Sc3Ge (Pm-3m) by DFT (LDA) -> volume 19 Å³/atom
GaAlAs2 (P3m1) by DFT-PBEsol -> volume 23 Å³/atom
HfPdCuGe2 (I-4m2) by HSE03 -> volume 16 Å³/atom
K4CdP2 (R-3m) by PET-OMat-S (machine-learned potential) -> volume 37 Å³/atom
Mo2S3Se (Imm2) by DFT-r2SCAN -> volume 19 Å³/atom
Si6GeC5 (P31m) by DFT-PBEsol -> volume 12 Å³/atom
TiSe (Pnma) by optB86b-vdW -> volume 17 Å³/atom; vs measured: volume = 17.56 Å³/atom (diffraction)
Zr2CO (R-3m) by DFT-r2SCAN -> volume 13 Å³/atom